Simulation summary

When CaMgBiBr [R-3m] is calculated with rVV10, the lowest Γ-point phonon frequency excluding acoustic modes (imaginary reported as negative) is 42.98 1/cm. We ran GGA-PBEsol on tetragonal Hf2NbAl [P4/mmm, No. 123] (fixed Hf2ZrAl cell) and found that its basal-plane ρλ is 12.93 10⁻¹⁶ Ω m² and its ρ0λ along c is 8.873 10⁻¹⁶ Ω m². When trigonal InAl2N3 [P-3m1, No. 164] (uniaxial [11-20] strain of +1.6%, laterally clamped) is calculated with LDA, the calculated bandgap is 2.15 eV. When otavite (CdCO3) [R-3c] (at 1.5 GPa) is calculated with r²SCAN, the compression modulus is 114 GPa. Measurements on CdCO3 (calcite structure, R-3c) find a bulk modulus of 97 GPa (powder, 300 K, high-pressure energy-dispersive XRD).